{"compound": "Ga3AlO6", "space_group": "R3, No. 146", "system": "(0001) biaxial strain, ε = +0.8%", "method": "HSE06@PBE", "calculated band gap [eV]": 5.03, "experimental value": "Al0.5Ga1.5O3 (alloy, monoclinic beta, C2/m): band gap = 5.15 eV (film, XPS energy loss onset)"}
{"compound": "BiAl3O6", "space_group": "Cm, No. 8", "method": "DFT-PBEsol", "mean electron mass [electron masses]": 1.19}
{"compound": "NbMo3S7Se", "space_group": "P3m1, No. 156", "method": "PBE+D3(BJ)", "lattice constant a [Å]": 3.202, "lattice constant c [Å]": 24.09, "density [g/cm³]": 5.311, "mean distance to the nearest neighbour [Å]": 2.426, "shortest distance from Se to its first shell of neighbours [Å]": 2.524, "longest distance from Se to its first shell of neighbours [Å]": 2.524}
{"compound": "Pt2In3Ga", "space_group": "P-4m2, No. 115", "system": "at a pressure of 3 GPa", "method": "PET-OMAD-S (machine-learned potential)", "volume [Å³ per atom]": 20.1}
{"compound": "SnSiGe2", "space_group": "I-42d, No. 122", "system": "[001] axis strained uniaxially by +2%", "method": "DFT-r2SCAN", "remark": "without LO-TO splitting", "top optical phonon [cm⁻¹]": 389}
{"compound": "Ga2S2Te", "space_group": "I41md, No. 109", "method": "WC", "calculated band gap [eV]": 1.88}
{"compound": "MnZn4", "space_group": "Im-3m, No. 229", "method": "DFT-r2SCAN", "remark": "not the ground state", "largest spin moment on one atom [μB]": 3.308}
{"compound": "InCu7O4", "space_group": "C2/m, No. 12", "system": "(001) biaxial strain, ε = -2%", "method": "DFT-PBEsol", "lowest optical phonon at the zone centre (negative if imaginary) [cm⁻¹]": 32.35}
{"compound": "CdI2", "system": "2D slab", "method": "HSE06@PBE", "calculated band gap [eV]": 3.35}
{"compound": "InBNP", "space_group": "P3m1, No. 156", "method": "DFT-PBEsol", "remark": "doubtful", "shear modulus (Hill average) [GPa]": 75.10, "Young's modulus (Hill average) [GPa]": 190.3, "elastic constant C11 [GPa]": 247.2, "elastic constant C12 [GPa]": 74.54, "elastic constant C13 [GPa]": 55.57, "elastic constant C33 [GPa]": 372.8}
{"compound": "In2SeS", "space_group": "P-6m2, No. 187", "system": "(0001) biaxial strain, ε = +0.8%", "method": "PBE+D3", "remark": "doubtful: the gap is so narrow that the bands may be inverted", "mean electron mass [electron masses]": 0.07}
{"compound": "YScAl2N4", "space_group": "C2/m, No. 12", "method": "DFT (LDA)", "calculated smallest direct gap [eV]": 1.551}